BN, sheet
functional: PBE+D3(BJ)
remark: without LO-TO splitting
highest optical phonon frequency at Γ: 1352 cm⁻¹

Au-Cu-Sn compound Au$_3$CuSn$_4$ (P2/m, no. 10)
functional: PET-MAD-S 1.6 (machine-learned potential)
remark: without LO-TO splitting
highest optical phonon frequency at Γ: 191 cm⁻¹

Ruddlesden-Popper SnBa$_2$O$_4$ (I4/mmm, no. 139), biaxially strained by +3% in the (001) plane
functional: rigid-ion Morse (force field)
remark: without LO-TO splitting
highest optical phonon frequency at Γ: 589 cm⁻¹

NbMoS4 (P-6m2), +2% biaxial strain in the (0001) plane
functional: GFN1-xTB (tight binding)
remark: without LO-TO splitting
highest optical phonon frequency at Γ: 387 cm⁻¹

alpha-Zr (P63/mmc)
functional: EAM (force field)
remark: without LO-TO splitting
highest optical phonon frequency at Γ: 181 cm⁻¹

GeTe, sheet
functional: PET-OMAD-S (machine-learned potential)
remark: without LO-TO splitting
highest optical phonon frequency at Γ: 194 cm⁻¹

Mo-Ru-Al compound Mo$_5$RuAl$_2$ (P-4m2, no. 115)
functional: SevenNet-0 (machine-learned potential)
remark: without LO-TO splitting
highest optical phonon frequency at Γ: 296 cm⁻¹

molybdenum selenide MoSe$_2$, sheet, same cell size and shape as MoS$_2$
functional: revPBE+SOC
remark: without LO-TO splitting
highest optical phonon frequency at Γ: 348 cm⁻¹

In$_2$NS (R-3m, no. 166)
functional: PET-OMat-S (machine-learned potential)
remark: without LO-TO splitting
highest optical phonon frequency at Γ: 206 cm⁻¹

H2NiO2 (P-3m1)
functional: r2SCAN+rVV10
remark: without LO-TO splitting
highest optical phonon frequency at Γ: 3752 cm⁻¹
experiment: highest zone-centre phonon 3639 cm⁻¹ (powder, 295 K, infrared absorption)

MgBe$_3$S$_2$Te$_2$ (R3m, no. 160)
functional: MACE-MPA-0 (machine-learned potential)
remark: without LO-TO splitting
highest optical phonon frequency at Γ: 529 cm⁻¹

BiRuO3 (R3m)
functional: MACE-MPA-0 (machine-learned potential)
remark: without LO-TO splitting
highest optical phonon frequency at Γ: 553 cm⁻¹

strontium titanium tin oxide Sr$_3$Ti$_2$SnO$_9$ (P4/mmm, no. 123)
functional: PBE
remark: without LO-TO splitting
highest optical phonon frequency at Γ: 761 cm⁻¹

CuAlO2 (R3m)
functional: SevenNet-l3i5 (machine-learned potential)
remark: without LO-TO splitting
highest optical phonon frequency at Γ: 719 cm⁻¹
experiment: CuAlO2 (delafossite, R-3m): highest zone-centre phonon 767 cm⁻¹ (powder, Raman spectroscopy)

lithium gallium aluminum germanide Li$_2$GaAlGe$_2$ (R3m, no. 160)
functional: SevenNet-l3i5+D3(BJ) (machine-learned potential)
remark: without LO-TO splitting
highest optical phonon frequency at Γ: 348 cm⁻¹

niobium phosphide NbP (I4$_1$md, no. 109), biaxially strained by -3% in the (110) plane
functional: PBE
remark: without LO-TO splitting
highest optical phonon frequency at Γ: 416 cm⁻¹
experiment: unstrained NbP (I41md): highest zone-centre phonon 391 cm⁻¹ (single crystal, Raman at room temperature)

magnesium tantalum niobium oxide MgTaNbO$_6$ (P4$_2$nm, no. 102), biaxially strained by +2.25% in the (001) plane
functional: PBEsol
remark: without LO-TO splitting
highest optical phonon frequency at Γ: 835 cm⁻¹

H$_2$CdSiO$_4$ (Pm, no. 6)
functional: MACE-MPA-0 (machine-learned potential)
remark: without LO-TO splitting
highest optical phonon frequency at Γ: 2896 cm⁻¹

tantalum niobium carbide Ta$_3$NbC$_4$ (C2/m, no. 12)
functional: PET-OMAD-S (machine-learned potential)
remark: without LO-TO splitting
highest optical phonon frequency at Γ: 695 cm⁻¹

magnesium zinc selenide MgZn$_3$Se$_4$ (P3m1, no. 156), same cell size and shape as MgZn$_3$S$_4$
functional: PBEsol
remark: without LO-TO splitting
highest optical phonon frequency at Γ: 392 cm⁻¹

lead tin phosphide PbSnP$_2$ (R3m, no. 160), biaxially strained by +4.5% in the (0001) plane
functional: PBE+D3(BJ)
remark: without LO-TO splitting
highest optical phonon frequency at Γ: 350 cm⁻¹

Zn-In compound Zn$_3$In$_2$ (R-3m, no. 166)
functional: PET-OMat-S (machine-learned potential)
remark: without LO-TO splitting
highest optical phonon frequency at Γ: 188 cm⁻¹

hcp Re
functional: PET-OMAD-S (machine-learned potential)
remark: without LO-TO splitting
highest optical phonon frequency at Γ: 147 cm⁻¹

hexagonal MoP
functional: PBE
remark: without LO-TO splitting
highest optical phonon frequency at Γ: 398 cm⁻¹
experiment: highest zone-centre phonon 409 cm⁻¹ (single crystal, Raman at room temperature)